DFT results

USbSe (space group P4/nmm) | r²SCAN+rVV10 | V/N 26 Å^3/atom [measured: volume 25.20 Å³/atom (diffraction)]
ZrAgRbSeS2 (space group P2_1/m) | r²SCAN+rVV10 | root-mean-square displacement of Rb along one axis at 0 K 0.053 Å | root-mean-square displacement of Ag along one axis at 0 K 0.047 Å | root-mean-square displacement of Zr along one axis at 0 K 0.040 Å | root-mean-square displacement of Se along one axis at 0 K 0.045 Å | root-mean-square displacement of S along one axis at 0 K 0.051 Å